DFT results

* SnTi2Se6 (space group P-31m): rev-vdW-DF2 cell volume per atom 23 Å^3/atom
* RuK2H6 (space group P-3m1): r²SCAN cell volume per atom 12 Å^3/atom
* CaPdP (space group P63/mmc), +2% biaxial strain in the (10-10) plane, other dimensions held: vdW-DF-C09 density of electronic states g(E) within roughly 0.2 eV on either side of the Fermi level 0.624 states/eV per atom
* C8H18N2Te4 (space group C2/m): SevenNet-l3i5+D3(BJ) (machine-learned potential) (remark: doubtful: it relaxed to a cell whose proportions differ from the given one's by over 8%) cell volume per atom 12 Å^3/atom
* PtZrSe3Te (space group Pm), on the lattice of HfZrSe3Te: MS-B86bl density of electronic states g(E) within roughly 0.2 eV on either side of the Fermi level 0.141 states/eV per atom
* Ag2Zn5V (space group I4/mmm), cell parameters taken from VAu5Ag2: r²SCAN (remark: doubtful) density of electronic states g(E) within roughly 0.2 eV on either side of the Fermi level 0.401 states/eV per atom, max. atomic spin moment ms 2.521 μB
* ScCsTe2 (space group P6_3/mmc): GW (G0W0 from HSE06) calculated direct band gap 2.690 eV
* BiZnPbH (space group P3m1): WC density of electronic states g(E) within roughly 0.2 eV on either side of the Fermi level 0.111 states/eV per atom
* SiBr4 (space group I-43m), at 2 GPa: r²SCAN hole conductivity effective mass (directional harmonic mean) 1.163 m0
* monoclinic NbYO4, ε_biax = -0.75% in the (010) plane: r²SCAN calculated direct band gap 4.302 eV; vs observed: unstrained NbYO4 (monoclinic fergusonite, C2/c): band gap = 4.55 eV (powder, UV-vis diffuse reflectance)
* In2Te5 (space group Cmc2_1): HSE06 calculated direct band gap 1.495 eV
* Mo3S4 (space group R-3): non-SCC DFTB+LJ (tight binding) (remark: doubtful: it relaxed to a cell whose proportions differ from the given one's by over 8%) cell volume per atom 22 Å^3/atom; vs observed: volume = 18.99 Å³/atom (diffraction)
* Li10SiP2Se12 (space group P4_2mc), +1% [100] uniaxial strain: PBEsol calculated bandgap 1.3 eV
* Pt4S3SeTe4 (space group P3m1): rev-vdW-DF2 cell volume per atom 22 Å^3/atom
* Zn6SnS7 (space group R3m): PET-OMat-S (machine-learned potential) (remark: without LO-TO splitting) maximum zone-center phonon frequency (no LO-TO splitting) 328 1/cm
* Sn2In2Te5 (space group P-3m1), P-3m1 order with 29% unlike pairs: rev-vdW-DF2 cell volume per atom 32 Å^3/atom
* Co8W3Mo (space group P-4m2): PBEsol density of electronic states g(E) within roughly 0.4 eV on either side of the Fermi level 1.586 states/eV per atom, spin polarisation near the Fermi level -5.44 %, max. atomic spin moment ms 0.184 μB
* ZrSn2S4Se2 (space group C2/m): rev-vdW-DF2 cell volume per atom 24 Å^3/atom
* Co2SrBaO6 (space group P4/mmm), initial structure: P4/m: AM05 density of electronic states g(E) within roughly 0.2 eV on either side of the Fermi level 0.713 states/eV per atom, spin polarisation near the Fermi level -74.27 %, max. atomic spin moment ms 1.896 μB
* Nb4CdCaO12 (space group C2/m), -1.5% [010] uniaxial strain: PBEsol (remark: doubtful) hole conductivity effective mass (directional harmonic mean) 1.381 m0
* monoclinic Cr5Te8: AM05 magnetization M 1.1 μB per atom; vs observed: CrTe1.6 (alloy, C2/m): saturation moment per atom = 0.9231 μB (saturation magnetization)
* CuAcTeO6 (space group P312): PBEsol+SOC magnetization M 0.2 μB per atom
* VSrF6 (space group R-3m): r²SCAN cell volume per atom 13 Å^3/atom
* Ru2As3P (space group Pm): HSE06 unit cell dimension a 5.325 angstrom, unit-cell parameter b 2.938 angstrom, c lattice constant 6.101 angstrom, D_calc 7.968 g/cc, average nearest-neighbor distance 2.382 angstrom, lattice angle β of the conventional cell 90.86 °
* SnHfS2Te2 (space group P-3m1), (0001)-plane biaxial strain: +2%, cell clamped out of plane: rev-vdW-DF2 calculated bandgap 0.0 eV
* O1-NiO2, +0.8% [1-100] uniaxial strain: MGGAC (remark: doubtful) hole conductivity effective mass (directional harmonic mean) 2.068 m0
* MgHF (space group Pmn2_1): r²SCAN calculated bandgap 5.5 eV
* Ni9Pt2Ge (space group P4/mmm): PBEsol+DMFT largest screened d-shell local moment in the paramagnetic phase 0.357 μB, largest instantaneous d-shell moment m_inst 1.061 μB, QP mass enhancement 1.895
* Fe5Ga (space group C2/m), spins ferromagnetic: HSE06 magnetization M 2.3 μB per atom
* IrSi2 (space group Fm-3m): PBEsol C44 35.59 GPa, Poisson's ratio (Voigt–Reuss–Hill average) 0.440, longitudinal sound velocity vl (polycrystalline) 5.034 km s⁻¹, transverse sound velocity vt of the polycrystalline aggregate 1.643 km s⁻¹, elastic-constant Debye temperature TD 224.5 K
* SnPTe3 (space group P2_1/m), cell parameters taken from SnAsTe3: PBEsol density of electronic states g(E) within roughly 0.2 eV on either side of the Fermi level 0.434 states/eV per atom
* LaLiSe2 (space group R-3m): WC CBM effective mass 0.46 m0